First-principles data

Within DFT (PBEsol), Fe_Al in zincblende AlAs [F-43m] (1 out of 27) is found to have an energy of substitution of 2.37 eV.
Within vdW-DF3-opt1, the monoclinic Sc2Cu2Zn3 (100) surface [C2/m] (slab thickness = 8.3 Å) is found to have a density of electronic states g(E) within roughly 0.2 eV on either side of the Fermi level of 0.806 states/eV per atom.
Within hybrid DFT (HSE06), a (111) surface slab of Hf2Co6B (~9 Å thick, indexed on the ordered crystal's axes) is found to have a net spin moment of 0.74 μB per atom.
Within DFT (r2SCAN), orthorhombic YbNi2P2 [Fmmm] is found to have an average volume per atom of 13.7 Å^3/atom.
the orthorhombic Mo6Ag (100) surface [Fmmm] (slab thickness = 7.8 Å) was studied in DFT (r2SCAN), where its average nearest-neighbor distance equals 2.539 Å, its vertical distance between the film's topmost and bottommost nuclei equals 6.659 Å and its smallest interatomic separation equals 2.443 Å.
Within hybrid DFT (HSE06), the monoclinic SrCu3Ge2 (100) surface [C2/m] (slab thickness = 21.3 Å) (remark: doubtful: it includes the strain energy of another functional's geometry) is found to have a γ_surf of 1.03 J m⁻².
Ge_Sb in orthorhombic Y4As3Sb [Cmmm] (1 out of 4) was studied in mBEEF, where its density of electronic states g(E) within roughly 0.4 eV on either side of the Fermi level equals 0.178 states/eV per atom.
Within PET-MAD-S 1.6 (machine-learned potential), the tetragonal CuAl4 (110) surface [I4/mmm] (slab thickness = 6.0 Å) is found to have a γ_surf of 1.24 J m⁻².
Within DFT (r2SCAN), tetragonal LaSc4Ni5 [P4/mmm] is found to have a density of electronic states g(E) within roughly 0.4 eV on either side of the Fermi level of 0.656 states/eV per atom.
the monoclinic CoNiCu4 (010) surface [Cm] (slab thickness = 7.4 Å) was studied in DFT (PBEsol), where its average nearest-neighbor distance equals 2.386 Å, its vertical distance between the film's topmost and bottommost nuclei equals 6.073 Å and its smallest interatomic separation equals 2.235 Å.
V_Sc^0 in cubic Sc2Rh6B [Fm-3m] (36-atom host supercell, chemical potentials taken from the elemental phases) was studied in hybrid DFT (HSE06) (remark: doubtful: it includes the strain energy of another functional's geometry), where its energy of formation equals 6.45 eV.
Within hybrid DFT (HSE06), a (001) surface slab of Sc2GaSn3 (~8 Å thick, indexed on the ordered crystal's axes) is found to have a calculated bandgap of 0.00 eV.
Within DFT (PBEsol), Pt2Ni5Ga2 [C2/m] is found to have an elastic-constant Debye temperature T_D of 320.4 K.
Within hybrid DFT (HSE06), the (11-20) surface of B5SbAs4 [R3m] (6.9 Å film) is found to have an E_vac − E_VBM of 5.58 eV.
Within hybrid DFT (HSE06), the (100) surface of LaCoN3 [P-1] (16.2 Å film) is found to have a calculated bandgap of 1.58 eV.
Within DFT (LDA), the monoclinic CsAlSe2 (001) surface [C2/c] (slab thickness = 11.1 Å) (remark: doubtful: it includes the strain energy of another functional's geometry) is found to have a γ_surf of 0.50 J m⁻².
Within r2SCAN+rVV10, a 2D slab of monoclinic MoSn4S10 [C2/m] (1L) is found to have a net spin moment of 0.13 μB per atom.
Within MACE-MPA-0 (machine-learned potential), trigonal LiGaPb2O6 [P-31m] is found to have an enthalpy of formation of -1.26 eV per atom.
Within DFT (PBEsol), the orthorhombic BaPd5Ga2 (100) surface [Immm] (slab thickness = 9.9 Å) is found to have a γ_surf of 1.15 J m⁻².
La_i^0 in hexagonal La3CrAlS7 [P63] (supercell of 24 atoms) was studied in DFT (r2SCAN), where its maximum host-atom displacement Δr_max equals 1.502 Å.
Experiment gives ScTe (P63/mmc) a volume of 24.71 Å³/atom (293 K, diffraction). Within DFT (PBEsol), cubic ScTe [Fm-3m] is found to have an average volume per atom of 24.4 Å^3/atom.
Within DFT (PBEsol), triclinic MoAsP [P1] is found to have an average volume per atom of 15.5 Å^3/atom.
Pb_Ge in tetragonal Ti2Ge [I4/mmm] (1 out of 10) was studied in DFT (PBEsol), where its energy of substitution equals 1.99 eV.
rhombohedral K5LiSb2 [R-3m] was studied in DFT (PBEsol), where its enthalpy of formation equals -0.43 eV per atom.
Within DFT (LDA), the (010) surface of Ga6P2As3Sb [Cm] (12.0 Å film) (remark: doubtful: it includes the strain energy of another functional's geometry) is found to have a γ_surf of 0.75 J m⁻².
monoclinic NbSn2Te3SSe2 [Cm] was studied in r2SCAN+D3(BJ), where its calculated bandgap equals 0.00 eV.
Mo_Sn in rhombohedral SnSb2Te4 [R-3m] (1 out of 4) was studied in PBEsol+DMFT, where its max. long-lived d moment (PM state) equals 2.785 Bohr magnetons and its largest instantaneous d-shell moment m_inst equals 3.057 Bohr magnetons.
Ni_Si in rhombohedral SiTe [R-3m] (1 out of 14) was studied in DFT (r2SCAN) (remark: doubtful: it includes the strain energy of another functional's geometry), where its energy of substitution equals 0.11 eV.
Mo_W in cubic WCrMn4 [F-43m] (1 out of 4) was studied in TM, where its density of electronic states g(E) within roughly 0.4 eV on either side of the Fermi level equals 1.344 states/eV per atom.
The (010) surface of HfTiNiSi3 [Amm2] (5.6 Å film) was studied in DFT (PBEsol), where its density of electronic states g(E) within roughly 0.2 eV on either side of the Fermi level equals 1.006 states/eV per atom.
monoclinic ScMo5 [C2/m] was studied in DFT (r2SCAN), where its average volume per atom equals 16.3 Å^3/atom.
The (10-10) surface of Pt2Pd7 [P-62m] (13.1 Å film) was studied in hybrid DFT (HSE06), where its calculated bandgap equals 0.00 eV.